formula  symmetry  system  lab value  method  remark  result
β-wolfram  -  -  volume 16.42 Å³/atom (diffraction)  GGA-PBEsol  -  atomic volume 15.9 Å3/atom
ordered CdS₀.₅Se₀.₅  P3m1, trigonal  neutral missing S atom, calculated in a cell of 36 atoms  -  HSE  -  theoretical largest energy gap near the Fermi level 2.225 eV; theoretical highest occupied to lowest unoccupied eigenvalue gap 2.225 eV
ordered Ge₀.₅Sn₀.₂₅Si₀.₂₅O₂  Immm, orthorhombic  -  -  rigid-ion Morse (force field)  -  Voigt–Reuss–Hill shear modulus 140.1 GPa; VRH-averaged elastic modulus E 355.9 GPa; maximum zone-centre phonon frequency ω_max of the modelled cell 1001 cm⁻¹; mixing enthalpy with respect to Cmmm GeSiO₄ and Cmmm GeSnO₄ 37.56 meV atom⁻¹
Ru₃Os  Imm2, orthorhombic  -  -  GGA-PBE  -  mean bond length at the Ru site for 12-fold coordination 2.699 Å
2H-aluminium nitride  -  (101̄0) face, thickness t = 16.3 Å  AlN (wurtzite, P63mc): electron affinity 1.9 eV (298 K)  BLYP  -  electron affinity (EA) 2.34 eV
AuAlAsBr  Cc, monoclinic  Al-site Si, 1/8 substitution  -  PBE+D3  -  theoretical largest energy gap near the Fermi level 0.826 eV; theoretical highest occupied to lowest unoccupied eigenvalue gap 0.401 eV
WRe₂  P3̄m1, trigonal  neutral H in an interstitial position, calculated in a cell of 24 atoms  -  GGA-PBEsol  -  maximum host-atom displacement 0.041 Å
TiVO₄  P4̄2₁m, tetragonal  -  -  MACE-MPA-0 (machine-learned potential)  -  Voigt–Reuss–Hill shear modulus 86.92 GPa; VRH-averaged elastic modulus E 227.0 GPa; elastic stiffness c11 236.8 GPa; elastic stiffness c12 134.9 GPa; elastic stiffness c13 178.2 GPa; elastic stiffness c33 378.2 GPa
Ni2GeSi  P21/m  (010) surface, 6.8 Å film  -  optB86b-vdW  -  work function 4.78 eV
ordered W₀.₅Mo₀.₅Te₂  P6̄m2, hexagonal  Te-site Se (next to 3 W), 1/16 substitution  -  PET-MAD-S 1.6 (machine-learned potential)  doubtful: it includes the strain energy of another functional's geometry  substitutional energy -0.68 eV
Ti₅TaAl₂C₄  P3m1, trigonal  Al-site Zn (next to 6 Al, 3 Ta and 3 Ti), 12.5% Zn doping  -  GGA-PBEsol  -  unit cell dimension a 3.066 Å; lattice constant c 18.47 Å; avg. dopant–NN distance (12 neighbors) 2.962 Å; per-atom volume change ΔV/V0 -0.027 %
FeNi2O4  Fd-3m  -  -  GGA-PBEsol  doubtful  atomic volume 9.2 Å3/atom
ordered As₂SSeBr₀.₅Cl₁.₅  Pm, monoclinic  -  -  DFT-LDA  doubtful  harmonic average of the effective mass of holes over crystal directions 1.099 mₑ
Ga2TeSe  R3m  sheet, 1 layer  -  PBE+D3(BJ)  doubtful  ionisation energy 5.40 eV
ordered In₀.₅Ga₀.₅Se  R3m, rhombohedral  free-standing 2D crystal, 2-layer  -  HSE06@PBE  -  theoretical min. direct gap 1.729 eV
PtNi2  Immm  (001) surface, 11.6 Å film  -  GGA-PBE  -  D(E) averaged from about 0.2 eV below to about 0.2 eV above EF 1.625 states/eV per atom; spin polarization P close to the Fermi level -72.28 %; maximum site-projected spin moment 0.832 μ_B
Pb₂SnSe₃  I4/mmm, tetragonal  (100) face, thickness t = 8.6 Å  -  DFT-LDA  -  ionisation energy 4.84 eV
Ni₅Te₈  P3̄m1, trigonal  -  -  PET-OMat-S (machine-learned potential)  -  bulk modulus 60 GPa
Pb₃STe₂  I4/mmm, tetragonal  -  -  GGA-PBEsol  -  unit cell dimension a 4.452 Å; lattice constant c 18.76 Å
Al3InP2Sb2  Cm  (010) surface, 6.3 Å film  -  GGA-PBE  -  ionisation energy 5.20 eV
θ-aluminum(III) oxide  -  (100) face, thickness t = 11.5 Å  Al2O3 (phase not stated): mean surface energy 0.905 J/m² (polycrystal)  WC  doubtful: it includes the strain energy of another functional's geometry  specific surface energy 0.98 J/m²
tetragonal molybdenum digermanide  -  Ge-site Bi, 1/18 substitution  -  GGA-PBE  -  D(E) averaged from about 0.4 eV below to about 0.4 eV above EF 0.295 states/eV per atom
TiSiC₂  P3m1, trigonal  C-site As (site 4 of 6), 1/18 substitution  -  HSEsol  doubtful  total spin magnetic moment of the cell 0.500 μ_B; maximum site-projected spin moment 0.105 μ_B
ZrSnS₂Se₂  Pm, monoclinic  -  -  PBE+D3(BJ)  -  unit cell dimension a 5.913 Å; cell parameter along the b axis 3.696 Å; lattice constant c 6.538 Å; mass per unit volume 5.024 g cm⁻³; average nearest-neighbor distance 2.587 Å; ∠(a, c) of the conventional cell 92.06 degrees
CdZnTe2  P3m1  (11-20) surface, 9.0 Å film  -  GGA-PBE  -  ionisation energy 5.42 eV
Ti₃Ta₂Nb₃C₄  P3m1, trigonal  C-site Cl (site 1 of 4), 25% Cl doping  -  optB88-vdW  doubtful: the average over energy may be far from the value at the Fermi level itself, and can even change the other way  D(E) averaged from about 0.4 eV below to about 0.4 eV above EF 0.746 states/eV per atom
ordered WS₀.₅Se₁.₅  P3m1, trigonal  neutral missing S atom, 24-atom supercell, referenced to the pure elements  -  GGA-PBE  doubtful: it includes the strain energy of another functional's geometry  ΔEf 3.30 eV
TiSi₂ (titanium disilicide)  -  thin film exposing the (001) face, thickness ≈ 11 Å  -  GGA-PBEsol  -  theoretical band-gap energy 0.00 eV
TiNb₃C₂N₂  P6̄m2, hexagonal  -  -  PET-OMat-S (machine-learned potential)  -  minimum optical phonon frequency ω_min at the Γ point (imaginary modes negative) 94.73 cm⁻¹
ordered WSe₁.₂₅Te₀.₇₅  Pm, monoclinic  neutral missing Se atom (site 1 of 5), 24-atom supercell, referenced to the pure elements  -  PET-MAD-S 1.6 (machine-learned potential)  doubtful: it includes the strain energy of another functional's geometry  ΔEf 3.60 eV
ordered Sn₀.₅Si₀.₅O₂  C222₁, orthorhombic  -  -  GGA-PBEsol  -  mass per unit volume 3.592 g cm⁻³; average nearest-neighbor distance 1.688 Å; cell parameter along the b axis 7.233 Å; lattice constant c 7.475 Å; mean bond length at the Sn site for 4-fold coordination 1.945 Å
Ti2HgC2  P4mm  neutral C interstitial, 40-atom cell, from the pure elements  -  PET-OMat-S (machine-learned potential)  -  ΔEf 1.57 eV